DFT results

Crystal & Space group & Case & Theory & Remark & Calculated VBM–CBM gap [eV] & observed \\
\hline
ordered BaSe0.5S0.5 & P4/mmm & +1.2% (001) biaxial strain & B3PW91 & - & 3.37 & - \\
Sn3SSe2 & P-3m1 & P = 1.5 GPa & HSE06 & - & 0.34 & - \\
MoGeSi & P4/mmm & -0.75% (001) biaxial strain & PBE & - & 0.00 & - \\
ordered In0.25Ga0.75Se0.5S0.5 & P3m1 & - & GW (G0W0@PBE) & - & 1.85 & - \\
nickel monoxide & Fm-3m & +0.8% (110) biaxial strain & PBE & not the ground state & 0.00 & unstrained NiO (rock salt, Fm-3m): band gap 3.7 eV \\
ordered In0.75Ga0.25Se0.75S0.25 & P3m1 & +1% (0001) biaxial strain & HSE06 & - & 0.96 & - \\
ordered W0.5Mo0.5VO5 & - & two-dimensional structure, strained +1% along both in-plane axes & HSEsol & - & 2.52 & - \\
In2Te3 & Imm2 & - & PBE & doubtful: the gap is so narrow that the bands may be crossed or inverted & 0.12 & In2Te3 (α, F-43m): band gap 1.2 eV (0 K) \\
GeSi2C2 & R3m & at 0.5 GPa & rev-vdW-DF2 & - & 0.00 & - \\
ordered In0.25Ga0.75Te & P3m1 & - & LDA & - & 0.17 & - \\
ScTaPb2Ge2 & C2 & - & PBEsol & - & 0.00 & - \\
CuPt-ordered GaSb0.5As0.5 & R3m & - & SCAN & - & 0.00 & GaSb0.5As0.5 (alloy, F-43m): band gap 0.81 eV \\
BaPbTi2O6 & Fm-3m & - & PBEsol & - & 1.83 & - \\
ordered CsI0.5Br0.5 & Fm-3m & under biaxial strain of +1.6% in the (001) plane, other dimensions fixed & PBEsol & - & 3.93 & - \\
fluorite MgF2 & Fm-3m & - & HSE06@PBE & - & 8.35 & MgF2 (P42/mnm): band gap 12.0 eV \\
Mo2CoNiSi8 & P2/m & - & SCAN & - & 0.00 & - \\
ZrSi2O6 & C222 & - & HSE06@PBE & - & 6.78 & - \\
ordered SrHf0.5Zr0.5O3 & P4/mmm & - & TPSS & - & 3.54 & - \\
NiAgIn & P3m1 & uniaxial strain ε = +1% along [1-100] & PBE & - & 0.00 & - \\
ordered Sn0.25Ge0.75 & P3m1 & +1% (11-20) biaxial strain & revPBE+D3(BJ) & - & 0.00 & - \\
GaNbC2 & P63mc & - & PBEsol & - & 0.25 & - \\
Cs2AgYCl6 & P4/mmm & - & SCAN & - & 0.64 & - \\
wurtzite InP & P63mc & +4.5% uniaxial strain along [0001], other dimensions held & PBE0 & - & 1.50 & InP (P63mc): band gap 1.42 eV (nanostructure, 300 K, photoluminescence) \\
ordered In0.5GaAl0.5O3 & R3 & - & GW (G0W0@PBE) & - & 4.01 & - \\